First-principles data

compound; system; functional; calculated minimum direct band gap [eV]; experimental value
hexagonal BN; 1.5 GPa; HSE06@PBE; 4.699; BN (hexagonal (layered), P63/mmc): smallest direct gap = 6.42 eV (film, 300 K, photocurrent excitation spectroscopy)